PBE+D3(BJ) run on WMoSSe₃ [P3m1], under biaxial strain of -1% in the (0001) plane finished: average volume per atom = 18.8 Å3/atom
PBE+D3(BJ) run on HfZrSe₄ [P-3m1], under biaxial strain of -1% in the (0001) plane (remark: without LO-TO splitting) finished: highest phonon wavenumber at q = 0 (without LO–TO splitting) = 264 cm^-1
PBE run on Zr₃PtS₈ [R-3m], under biaxial strain of -3% in the (11-20) plane finished: average volume per atom = 21.8 Å3/atom
MACE-MPA-0 (machine-learned potential) run on Zn₄ZrP₂As₂ [P4/mmm] finished: average volume per atom = 20.2 Å3/atom
PBE+U run on KZnVF6 [Imma] finished: E_f = -3.01 eV per atom
PW91 run on KRu₂S₆ [Fd-3m] finished: average DOS within approximately ±0.4 eV of the Fermi level = 1.037 states/eV per atom
PBEsol run on CO₂ [P6₂22] finished: lowest zone-center optical phonon frequency (negative if imaginary) = -245.3 cm^-1
PBE run on rock salt NbC [Fm-3m] finished: average DOS within approximately ±0.2 eV of the Fermi level = 0.372 states/eV per atom, average vF = 8.003 10⁵ m/s, free-carrier plasma energy averaged over all directions = 7.426 eV, ρ0λ averaged over transport directions = 7.213 10⁻¹⁶ Ω m²
MACE-MPA-0 (machine-learned potential) run on ScB₃O₆ [C2] finished: E_f = -2.85 eV per atom
PBE run on TiSiO₄ [Cmmm], under biaxial strain of +1% in the (001) plane finished: cell parameter a = 6.359 Å, b = 6.424 Å, lattice constant c = 2.790 Å, mass per unit volume = 4.078 g/cc, average distance from each atom to its closest neighbor = 1.847 Å, distance from oxygen to the closest atom in its first coordination shell = 1.817 Å
PET-OMat-S (machine-learned potential) run on W₂MoO₉ [Cmmm] finished: GH = 107.2 GPa, isotropic Young's modulus in the Voigt–Reuss–Hill (VRH) scheme = 264.0 GPa
PBEsol run on InGaTe2 [P4/mmm] finished: average DOS within approximately ±0.2 eV of the Fermi level = 0.433 states/eV per atom
SevenNet-0 (machine-learned potential) run on YGa₃N₄ [Pm-3m] finished: K0 = 202 GPa
PBE run on Sr₃MgFe₂O₆ [P4/mmm] finished: average DOS within approximately ±0.4 eV of the Fermi level = 0.285 states/eV per atom, degree of spin polarisation around EF = -67.39 %, largest local spin magnetic moment μ_spin = 3.114 μB
PBE run on Ca₂TiNbO₆ [P4/mmm] finished: average volume per atom = 12.4 Å3/atom
AM05 run on PbGe₉ [Imm2] finished: computed energy gap = 0.00 eV
PBE run on Sn2GeSe3 [P-3m1], -2.25% biaxial strain in the (0001) plane finished: E_strain = 7.221 meV atom⁻¹, average in-plane normal stress (+ tensile, − compressive) = -1.958 GPa
PET-OMAD-S (machine-learned potential) run on Zr2Al3C4 [P63/mmc] finished: average volume per atom = 11.9 Å3/atom
PBE run on CuPt-ordered Ga₂PAs finished: computed smallest direct gap = 0.728 eV [measured: GaP0.5As0.5 (alloy, F-43m): smallest direct gap 2.04 eV (polycrystal, 1e+17 carriers per cm³, 300 K, electroreflectance)]
PBE run on HfSi₃C₂Ge₂ [P3m1], under 16 GPa finished: average volume per atom = 13.6 Å3/atom
r2SCAN run on θ-CuGa₂ [P4/mmm], under biaxial strain of -0.75% in the (001) plane finished: average volume per atom = 15.1 Å3/atom [measured: unstrained CuGa2 (P4/mmm): volume 15.59 Å³/atom (diffraction)]
PBE run on LuFe₆Ge₃Si₃ [P-6m2], uniaxially strained by +2.4% along [0001], zero transverse strain finished: average DOS within approximately ±0.4 eV of the Fermi level = 0.787 states/eV per atom, degree of spin polarisation around EF = -39.08 %, largest local spin magnetic moment μ_spin = 1.418 μB
PBE run on ScNbO₄ [P2₁] (remark: doubtful) finished: effective mass of electrons = 2.91 mₑ
GW (G0W0 from LDA) run on orthorhombic CaCl2 [Pnnm] finished: computed smallest direct gap = 8.351 eV [measured: band gap 10.5 eV (single crystal, XPS and quantum yield)]